EAM (force field) gives intermetallic Al₂Cu (space group P3̄m1) (under biaxial strain of +2% in the (0001) plane) a cell volume per atom of 14 Å³/atom. In the lab, unstrained Al2Cu (I4/mcm) shows a volume of 14.96 Å³/atom (diffraction).

LDA gives Sr₃Zr₂SnO₉ (strontium zirconium tin oxide) (space group P4/mmm) (pressurized to 3 GPa) a cell volume per atom of 13 Å³/atom.

MACE-MPA-0 (machine-learned potential) predicts that intermetallic K₅Sr₂Bi₃ (space group I4/mmm) has a cell volume per atom of 45 Å³/atom.

SevenNet-l3i5 (machine-learned potential) gives hafnium diselenide (HfSe₂) (space group Fm3̄m) a cell volume per atom of 24 Å³/atom.

LDA predicts that SnSiGe2 (space group R3m) has a cell volume per atom of 24 Å³/atom.

PBEsol gives GeTiO₄ (space group P6₃mc) a cell volume per atom of 23 Å³/atom.

PBE predicts that PbSiO4 (space group P21) has a cell volume per atom of 16 Å³/atom.

PET-OMat-S (machine-learned potential) gives wurtzite gallium phosphide (space group P6₃mc) (under biaxial strain of +0.75% in the (0001) plane) a cell volume per atom of 21 Å³/atom. Experiment gives unstrained GaP (F-43m) a volume of 20.24 Å³/atom (diffraction).

MACE-MPA-0 (machine-learned potential) predicts that Fe₃NiN (iron nickel nitride) (space group Pm3̄m) (pressurized to 3 GPa) has a cell volume per atom of 10 Å³/atom.

r2SCAN gives Mg₄GeSiO₈ (space group P3m1) (uniaxially strained by -1.6% along [0001]) a cell volume per atom of 11 Å³/atom.

PBEsol predicts that Ca₂TiSnO₆ (calcium titanium tin oxide) (space group P4/mmm) has a cell volume per atom of 12 Å³/atom.

PBE+D3(BJ) predicts that ordered AlSe₀.₇₅S₀.₂₅ (space group P3m1) has a cell volume per atom of 24 Å³/atom.

PBEsol gives Mn₆RuPtN₂ (manganese ruthenium platinum nitride) (space group P4/mmm) (under biaxial strain of +1.5% in the (001) plane) (remark: doubtful) a cell volume per atom of 11 Å³/atom.

MACE-MPA-0 (machine-learned potential) gives rutile niobium dioxide a cell volume per atom of 12 Å³/atom. Experimentally, NbO2 (I41/a) has a volume of 11.68 Å³/atom (diffraction).

LDA gives FeCuO₄ (iron copper oxide) (space group Amm2) a cell volume per atom of 9 Å³/atom.

PBEsol gives ScInAl2O6 (space group Cm) a cell volume per atom of 12 Å³/atom.

MACE-MPA-0+D3(BJ) (machine-learned potential) predicts that Bi₂Si₃O₉ (space group P6₃/m) has a cell volume per atom of 14 Å³/atom.

PET-MAD-S 1.6+D3(BJ) (machine-learned potential) gives Li₂YBiS₄ (lithium yttrium bismuth sulfide) (space group C2/m) a cell volume per atom of 20 Å³/atom.

PBE predicts that BeCd₂HgTe₄ (beryllium cadmium mercury telluride) (space group Pm) (under biaxial strain of -0.75% in the (010) plane) has a cell volume per atom of 32 Å³/atom.

PET-OMat-S (machine-learned potential) predicts that Sb5AlP6 (space group Pm) has a cell volume per atom of 23 Å³/atom.

PBE gives Pt₄Ni₂Ge₃ (platinum nickel germanide) (space group Amm2) a cell volume per atom of 15 Å³/atom.

LDA predicts that Ba2NbSnO6 (space group P4/mmm) has a cell volume per atom of 14 Å³/atom.

PBEsol gives Ce₂BiO₂ (cerium bismuth oxide) (space group I4/mmm) (under biaxial strain of +1.5% in the (100) plane) a cell volume per atom of 21 Å³/atom. When unstrained Ce2BiO2 (I4/mmm) is measured, the volume is 22.35 Å³/atom (diffraction).

SevenNet-l3i5 (machine-learned potential) gives intermetallic TaNb₂WRu₂ (space group P4mm) (under biaxial strain of -0.75% in the (110) plane) a cell volume per atom of 16 Å³/atom.

PBEsol gives HfZr2SiS8 (space group Pmm2) a cell volume per atom of 19 Å³/atom.

MACE-MPA-0 (machine-learned potential) gives CaLaTa₂O₆ (calcium lanthanum tantalum oxide) (space group Fm3̄m) a cell volume per atom of 13 Å³/atom.

rSCAN predicts that Ge3N4 (space group I-43d) (at 15 GPa) has a cell volume per atom of 11 Å³/atom.

PET-OMat-S (machine-learned potential) predicts that ordered Ga₀.₈₇₅Al₀.₁₂₅P (space group P4̄m2) has a cell volume per atom of 21 Å³/atom.

PBEsol predicts that TiHfSi (titanium hafnium silicide) (space group P6₃/mmc) has a cell volume per atom of 16 Å³/atom.

PBE predicts that In2B3N3Sb2 (space group Cm) (at 5 GPa) has a cell volume per atom of 16 Å³/atom.

SevenNet-0 (machine-learned potential) predicts that Ba₂ZrSnO₆ (barium zirconium tin oxide) (space group Fm3̄m) has a cell volume per atom of 15 Å³/atom.

MACE-MPA-0 (machine-learned potential) gives CdNiO₂ (cadmium nickel oxide) (space group P3m1) (remark: doubtful: it relaxed to a cell whose proportions differ from the given one's by over 8%) a cell volume per atom of 14 Å³/atom.